## BiSb3Se2Te4, two-dimensional structure, uniaxially strained in-plane by +1.6%, normal to a shortest lattice vector, remaining dimensions unchanged
HSE06 hybrid DFT results
electron affinity: 4.35 eV

## Al6GaPAs6 (#44)
DFT (PBE) results
longest Al bond length in the first coordination shell: 2.478 Å

## ScGeSe2I (I-4m2), -1.6% biaxial strain in the (001) plane
DFT-LDA results
energy difference ΔE with respect to the unstrained lattice: 3.269 meV atom⁻¹
average in-plane stress (tensile positive): -1.174 GPa

## ordered BaHf0.5Zr0.5O3 (#225), (001) plane strained biaxially by -3%
DFT (PBE) results
electron effective mass m*: 0.45 mₑ

## ordered MnSe0.5Te0.5 (#115)
DFT (PBE) results
remark: not the ground state; doubtful: it includes the strain energy of another functional's geometry
E_f: -0.14 eV/atom

## ordered Ga0.25Al0.75As (#25)
GFN1-xTB (tight binding) results
θD from the mean sound velocity: 307.2 K

## paraelectric lithium metatantalate
mBJ results
calculated band gap Eg: 4.60 eV
measured: LiTaO3 (R3c): band gap 4.8 eV (powder, UV-vis diffuse reflectance)

## nitratine (NaNO3) (R-3c), at 4 GPa
DFT-LDA results
remark: without LO-TO splitting
highest Γ-point phonon frequency: 1462 cm^-1
measured: NaNO3 (R-3c): highest zone-centre phonon 1384 cm⁻¹ (powder, film, micro-Raman)

## ordered Sc0.6Al0.4N (#166), (0001) plane strained biaxially by -1.5%
PET-OMat-S (machine-learned potential) results
energy difference ΔE with respect to the unstrained lattice: 7.605 meV atom⁻¹
average in-plane stress (tensile positive): -8.123 GPa

## Pt3IrGdAs6 (#15)
PBE+U results
E_f: -0.61 eV/atom

## HgPbSeTe (#156)
DFT (PBEsol) results
ρ_calc: 7.131 g/cc
average nearest-neighbor distance ⟨dNN⟩: 2.808 Å
cell parameter a: 4.374 Å
lattice parameter c: 8.634 Å
mean bond length between the Pb site and its 4 nearest neighbours: 3.082 Å

## Al4CuPt (#65), at a pressure of 9 GPa
r2SCAN meta-GGA results
cell parameter a: 5.628 Å
unit-cell parameter b: 8.179 Å
lattice parameter c: 4.083 Å
ρ_calc: 6.477 g/cc
average nearest-neighbor distance ⟨dNN⟩: 2.466 Å
minimum first-shell coordination distance d_min of Pt: 2.482 Å